DFT results

formula  symmetry  method  elastic constant C12 [GPa]  elastic constant C44 [GPa]  highest spin moment of any atom [μB]  experimental value
Ni  Fm-3m  GGA-PBEsol  186.8  152.4  0.649  C12 150.8 GPa (0 K), C44 118.5 GPa (298 K), ordered moment 0.62 μB (for Ni, neutron scattering)